Calculated properties

At the DFT (PBEsol) level, trigonal ordered Sn0.125Ge0.8125Si0.0625 (P3m1, no. 156) (+5.4% shear strain between [0001] and [11-20]) shows a strain energy per atom of 7.589 meV atom⁻¹ and a shear stress σ_s of 1.784 GPa.
At the SCAN level, monoclinic Mg2Al2MnS6 (C2/m, no. 12) shows a net magnetic moment μ of 0.45 Bohr magnetons per atom.
At the DFT (r2SCAN) level, monoclinic Na2CuF4 (P21/c, no. 14) (-1.2% biaxial strain in the (010) plane) shows an atomic volume of 11.8 Å^3/atom. In experiments on unstrained Na2CuF4 (P21/c), the volume is 12.26 Å³/atom (diffraction).
At the WC level, ferberite (FeWO4) (P2/c, no. 13) shows a net magnetic moment μ of 0.67 Bohr magnetons per atom.